With optB88-vdW, we obtain for a sheet of MoSSe (remark: doubtful) a conduction band minimum below the vacuum level of 4.75 eV.

With r²SCAN, we obtain for ordered AgAl0.5Ga0.5Se2 (space group I-4, #82) (-1.6% biaxial strain in the (001) plane) a mean atomic volume of 24.5 Å3/atom.

With r2SCAN+SOC, we obtain for Zr5Zn2C3 (space group R-3m, #166) (remark: doubtful: it includes the strain energy of another functional's geometry) a formation energy from the elements of -0.72 eV atom⁻¹.

With HSE12s, we obtain for InAsSSe2 (space group P3m1, #156) a theoretical minimum vertical band gap of 1.062 eV.

Calculations on Y3O4Br (space group P4/mmm, #123) with BLYP (remark: doubtful: the cell is unstable against strain in DFT) yield a C11 of 161.7 GPa, a C12 of 55.09 GPa, a C13 of 12.21 GPa, a C33 of 69.90 GPa and a C44 of -13.87 GPa.

With PET-MAD-S 1.6 (machine-learned potential), we obtain for LuBiO4 (space group P2_1/c, #14) (+1% uniaxial strain along [001], other dimensions held) an E(ε) − E(0) of 0.863 meV/atom and an axial stress under uniaxial loading (tensile positive) of 2.053 GPa.

Calculations on Hf3PtSe8 (space group P-1, #2) (P-1 order) with HSE06+D3(BJ) (remark: doubtful: it includes the strain energy of another functional's geometry) yield a relative energy vs. C2/m ordering of 30.04 meV/atom.

With r2SCAN+D3(BJ)-ATM, we obtain for NbP2 (space group C2/m) (+3% biaxial strain in the (001) plane) an E(ε) − E(0) of 25.21 meV/atom and a ⟨σ∥⟩ (tension positive) of 8.091 GPa.

Calculations on LiTiIrSn (space group F-43m, #216) with PET-OMat-S (machine-learned potential) yield a lowest optical phonon frequency at Γ (imaginary shown as negative) of 160.8 cm^-1.

With PET-OMAD-S+D3(BJ) (machine-learned potential), we obtain for CBrN (space group I4mm, #107) (at 4 GPa) a mean atomic volume of 18.9 Å3/atom.

Calculations on HfZr2NbS8 (space group I4/mmm, #139) with PBEsol+DMFT yield a largest screened d-shell local moment in the paramagnetic phase of 1.369 μB, a largest instantaneous d-shell magnetic moment of 2.000 μB and an effective mass enhancement of 2.472.

Calculations on MoSiO2 (space group P3m1, #156) with r2SCAN+rVV10 yield a crystal density of 5.659 g/cc, an average nearest-neighbor distance ⟨dNN⟩ of 1.887 Å, a lattice parameter along the a axis of 2.741 Å, a c of 7.035 Å and an avg. 1NN shell distance (Si site) of 1.719 Å.

With r²SCAN, we obtain for GaAlBAs2P (space group P1, #1) (P1 order with 50% unlike pairs) a theoretical bandgap of 0.86 eV.

With GGA-PBEsol, we obtain for Ni3Sb2 (space group Ibam, #72) a bulk elastic modulus of 131 GPa.

With HSE03, we obtain for K2SnI6 (space group P4/mnc, #128) a theoretical minimum vertical band gap of 1.244 eV.

Calculations on CoAsO4 (space group C2/m, #12) with rev-vdW-DF2 (remark: without LO-TO splitting) yield a top zone-centre optical mode of 650 cm^-1.

Calculations on an ultrathin sheet of TiSSe (+2% uniaxial strain in its plane, at right angles to a shortest lattice vector) with GFN1-xTB (tight binding) yield a lowest optical phonon frequency at Γ (imaginary shown as negative) of 143.4 cm^-1.

Calculations on PtAgCuAl (space group Pmmm, #47) with PBEsol+SOC yield an average DOS within approximately ±0.2 eV of the Fermi level of 0.383 states/eV per atom.

With SCAN, we obtain for ZrCo6Ge4Si2 (space group P-6m2, #187) (+3% biaxial strain in the (0001) plane, other dimensions held) a theoretical bandgap of 0.00 eV.

Calculations on PdPtGe (space group P63mc) (+2.4% biaxial strain in the (0001) plane, other dimensions held) with r²SCAN yield an average DOS within approximately ±0.2 eV of the Fermi level of 0.341 states/eV per atom, an E(ε) − E(0) of 22.41 meV/atom and a ⟨σ∥⟩ (tension positive) of 8.838 GPa.

Calculations on TeSO4 (space group C2/c) (at 4 GPa) with r2SCAN+D3(BJ) yield a mean atomic volume of 15.3 Å3/atom.

Calculations on K2NaLaF6 (space group I4/m, #87) (-1.5% biaxial strain in the (001) plane) with HSE yield an electron band mass of 0.56 m0.

With MACE-MPA-0 (machine-learned potential), we obtain for M'-yttrium tantalate a mean atomic volume of 12.7 Å3/atom. In experiments on it, the volume is 12.22 Å³/atom (diffraction).

With N12, we obtain for BaMoPO6 (space group P312, #149) a formation energy from the elements of -2.24 eV atom⁻¹.